First-principles data

Compound, Symmetry, System, Functional, Remark, Volume [Å³/atom], expt.
hexagonal HfRuP, -, -, DFT-HSE06, -, 15, -
trigonal Ge2SiC, P3m1, -, PET-MAD-S 1.6 (machine-learned potential), -, 16, -
monoclinic V3IrPt2, C2/m, -, DFT-r2SCAN, -, 14, -
Zr6PtIn, Pm-3, -, SCAN+rVV10, -, 21, -
tetragonal Ru4GeSi, P4/mmm, -, DFT-PBEsol, -, 15, -
orthorhombic K3AlP2, Ibam, -, r²SCAN+D4, -, 29, K3AlP2 (P-1): volume 29.67 Å³/atom (diffraction)
monoclinic CsAgAsCl6, C2, +0.5% uniaxial strain along [001], PET-OMAD-S (machine-learned potential), -, 33, -
A15 Mo3Si, Pm-3n, -, DFT-HSE06, -, 14, volume 14.58 Å³/atom (diffraction)
AuIn, P-1, -, DFT-r2SCAN, -, 22, -
monoclinic Ba2Cu2SSe2, C2/m, -, PET-OMAD-S (machine-learned potential), -, 24, -
tetragonal HfNi2Si2, I4/mmm, at 15 GPa, DFT-HSE06, -, 12, -
tetragonal Ag3CoAl4, P4/mmm, -, DFT-r2SCAN, -, 15, -
tetragonal LiAgGa2Te4, I-4, -, r²SCAN+D4, -, 30, -
Cd2Mg2SSe3, Amm2, -, DFT-PBEsol, -, 26, -
triclinic Fr2AgAu5S4, P-1, -, PET-MAD-S 1.6 (machine-learned potential), doubtful: it relaxed to a cell whose proportions differ from the given one's by over 8%, 31, -
Rb2ScInI4Br2, P-1, -, r²SCAN+D3(BJ)-ATM+SOC, -, 41, -